DFT results

## VB2 [P6/mmm], cell parameters taken from TaB2
PET-OMat-S (machine-learned potential) results
bulk modulus B: 129 GPa
measured: unstrained VB2 (P6/mmm): bulk modulus = 322 GPa

## delta′-NbN, +1% (0001) biaxial strain
GGA-PBEsol results
density of states N(E) averaged over approximately E_F ± 0.2 eV: 0.213 states/eV per atom
avg. Fermi velocity v_F: 4.834 10⁵ m/s
isotropically averaged Drude plasma energy: 3.577 eV
ħω_p,ab: 3.331 eV
ħω_p,c: 4.024 eV
⟨ρλ⟩ (orientational average): 19.72 10⁻¹⁶ Ω m²
measured: NbN (Fm-3m): plasma energy = 7.17 eV (film, 295 K, Drude-Lorentz fit to published optical spectra), plasma energy = 9.15 eV (film, Drude-Lorentz fit to a published dielectric function)

## TiSe2 [I41/amd]
GFN1-xTB (tight binding) results
remark: doubtful: it relaxed to a cell whose proportions differ from the given one's by over 8%
calculated energy gap: 0.26 eV
measured: TiSe2 (1T, normal state (1x1x1), P-3m1): band gap = 0.08 eV (300 K, ARPES)

## wurtzite BP [P63mc]
HSE06@PBE results
calculated E_g^dir: 3.596 eV
measured: BP (F-43m): smallest direct gap = 4.25 eV (film, photo- and electroreflectance)

## wolframite-type ScTaO4
AM05 results
remark: doubtful
electron effective mass m*: 1.52 mₑ

## PbZnSe2 [P-4m2], on the lattice of CdZnSe2
PET-MAD-S 1.6 (machine-learned potential) results
lowest zone-center optical phonon frequency (negative if imaginary): -39.83 cm⁻¹

## epsilon-HfH2 [I4/mmm]
GGA-PBEsol results
density of states N(E) averaged over approximately E_F ± 0.4 eV: 0.184 states/eV per atom
maximum zone-centre phonon frequency ω_max of the modelled cell: 1383 cm⁻¹

## Cu [Fm-3m], under 1.5 GPa
GGA-PBEsol results
ρ(300 K): 1.6 μΩ·cm
measured: Cu (Fm-3m) at ambient pressure: resistivity = 1.75 μΩ cm (not hard-drawn)